DFT results

Q: What does r2SCAN+U give for monoclinic lithium copper vanadium fluoride LiCuVF$_7$ (C2)?
A: The maximum on-site magnetic moment is 0.78 μB, the magnetic polarization J is 0.00 T and the E(lowest non-FM order) − E(FM) is -13 meV per magnetic atom.

Q: What does HSE06 give for orthorhombic actinium iron oxide AcFeO$_3$ (Imma)?
A: The maximum on-site magnetic moment is 3.97 μB, the magnetic polarization J is 0.00 T and the E(lowest non-FM order) − E(FM) is -245 meV per magnetic atom.

Q: What does r2SCAN+rVV10 give for monoclinic MnOBr (P2$_1$/m)?
A: The maximum on-site magnetic moment is 3.23 μB, the magnetic polarization J is 0.00 T and the E(lowest non-FM order) − E(FM) is -38 meV per magnetic atom.

Task: estimate the r2SCAN result for hexagonal nickel hydride Ni$_3$H (P6$_3$22).
Answer: maximum on-site magnetic moment 0.59 μB, magnetic polarization J 0.57 T, magnitude of the spin polarization at the Fermi level 73 % and E(lowest non-FM order) − E(FM) 12 meV per magnetic atom

Q: What does r2SCAN give for tetragonal lithium manganese gallium arsenide LiMn$_4$GaAs$_4$ (I-42m)?
A: The maximum on-site magnetic moment is 3.95 μB, the magnetic polarization J is 0.00 T and the E(lowest non-FM order) − E(FM) is -442 meV per magnetic atom.

Q: What does PBE give for tetragonal intermetallic Cr$_3$CoPt$_4$ (P4/mmm)?
A: The maximum on-site magnetic moment is 2.63 μB, the magnetic polarization J is 0.00 T, the magnitude of the spin polarization at the Fermi level is 0.0 % and the E(lowest non-FM order) − E(FM) is -230 meV per magnetic atom.

Task: estimate the r2SCAN result for hexagonal hafnium iron germanide HfFe$_6$Ge$_6$ (P6/mmm).
Answer: maximum on-site magnetic moment 2.52 μB, magnetic polarization J 0.00 T, magnitude of the spin polarization at the Fermi level 0.0 % and E(lowest non-FM order) − E(FM) -34 meV per magnetic atom
Experiment gives HfFe6Ge6 (P6/mmm) an ordered moment of 1.9 μB (for Fe, at a low temperature, by neutron diffraction, on a powder).

Q: What does PBE give for monoclinic lanthanum osmium oxide La$_3$Os$_2$O$_{10}$ (C2/m)?
A: The maximum on-site magnetic moment is 0.19 μB, the magnetic polarization J is 0.00 T, the magnitude of the spin polarization at the Fermi level is 0.0 % and the E(lowest non-FM order) − E(FM) is -1 meV per magnetic atom.